DFT results

monoclinic Bi2TlO4F [C2/m, No. 12] / DFT (PBEsol) / cell volume per atom: 14.5 Å3/atom
SiC [I212121], +1% biaxial strain in the (001) plane / r2SCAN meta-GGA / cell volume per atom: 11.1 Å3/atom [lab value: unstrained SiC (R3m): volume = 10.36 Å³/atom (diffraction)]
orthorhombic Ru2CuAl [Pmmm, No. 47] / MACE-MPA-0 (machine-learned potential) / cell volume per atom: 13.3 Å3/atom
tetragonal HfO2 [P42/nmc, No. 137] / PET-OMAD-S (machine-learned potential) / cell volume per atom: 10.9 Å3/atom [lab value: HfO2 (P21/c): volume = 11.53 Å³/atom (diffraction)]
monoclinic ordered MgS0.25Te0.75 [Cm, No. 8], ε_biax = -1% in the (001) plane / rMS-RPBEl / cell volume per atom: 31.4 Å3/atom
MgAuAs [P63mc] / PET-MAD-S 1.6 (machine-learned potential) / cell volume per atom: 19.4 Å3/atom
NbTaV [Imma] / DFT (PBEsol) / cell volume per atom: 16.6 Å3/atom
hexagonal ZrCuIn [P63/mmc, No. 194] / r2SCAN meta-GGA / cell volume per atom: 18.3 Å3/atom